First-principles data

Formula & Space group & Case & Theory & Remark & Calculated minimum direct energy gap [eV] & lab value \\
\hline
orthorhombic Ba2In2O5 & - & [010] axis strained by +2%, remaining dimensions unchanged & TASK & - & 2.226 & Ba2In2O5 (Ima2): optical gap = 2.94 eV (at an unstated temperature, by diffuse reflectance spectroscopy, on a polycrystal) \\
Cu4InGaAl2S8 & No. 38 & [100] axis strained uniaxially by -2% & HSE06 & - & 2.010 & - \\
AuGaS2 & No. 84 & fixed AuAlS2 cell & PBEsol & doubtful: it relaxed to a cell whose proportions differ from the given one's by over 8% & 2.859 & - \\
KIBr2 & R-3m & - & rMGGAC & - & 2.937 & - \\